1. TiSiO4 in F-43m, #216: PBE+U (remark: without LO-TO splitting) highest Γ-point phonon frequency 1044 1/cm
2. AlNbO4 in Cmmm: GGA-PBE (remark: without LO-TO splitting) highest Γ-point phonon frequency 799 1/cm
3. Hf3Si3N8 in R3, #146: PET-OMat-S (machine-learned potential) (remark: without LO-TO splitting) highest Γ-point phonon frequency 899 1/cm
4. CdGeNP in P3m1, #156: PET-OMat-S (machine-learned potential) (remark: without LO-TO splitting) highest Γ-point phonon frequency 685 1/cm
5. TiZrGeSi3 in C2, #5: PET-MAD-S 1.6 (machine-learned potential) (remark: without LO-TO splitting) highest Γ-point phonon frequency 372 1/cm
6. CdRbBr3 in P63mc, #186: GGA-PBEsol (remark: without LO-TO splitting) highest Γ-point phonon frequency 186 1/cm
7. Cd4TiCaSb4 in P2/m, #10: MACE-MPA-0 (machine-learned potential) (remark: without LO-TO splitting) highest Γ-point phonon frequency 151 1/cm
8. Si2GeN4 in P21/m, -1% uniaxial strain along [010]: PET-OMAD-S+D3(BJ) (machine-learned potential) (remark: without LO-TO splitting) highest Γ-point phonon frequency 1023 1/cm
9. B1 GaP: r²SCAN (remark: without LO-TO splitting) highest Γ-point phonon frequency 115 1/cm; vs experiment: GaP (F-43m): highest zone-centre phonon 366 cm⁻¹ (300 K, infrared reflectivity)
10. Hg3CdSTe3 in Pmm2, #25, +2.25% strain applied along the [100] axis: Stillinger-Weber (force field) (remark: without LO-TO splitting) highest Γ-point phonon frequency 323 1/cm
11. VPtRu3Si5 in P4mm, #99: MACE-MPA-0 (machine-learned potential) (remark: without LO-TO splitting) highest Γ-point phonon frequency 397 1/cm
12. RuTaCN in P3m1, #156: PET-OMat-S (machine-learned potential) (remark: without LO-TO splitting) highest Γ-point phonon frequency 620 1/cm
13. Sc2YLaO6 in R32, #155: SevenNet-0 (machine-learned potential) (remark: without LO-TO splitting) highest Γ-point phonon frequency 660 1/cm
14. Ca5OTe4 in I4/mmm, #139: SevenNet-l3i5 (machine-learned potential) (remark: without LO-TO splitting) highest Γ-point phonon frequency 442 1/cm
15. Cu2NCl in C2: GGA-PBE (remark: without LO-TO splitting) highest Γ-point phonon frequency 533 1/cm
16. NbSe2, sheet, +1.2% biaxial strain in its plane: GGA-PBE (remark: without LO-TO splitting) highest Γ-point phonon frequency 277 1/cm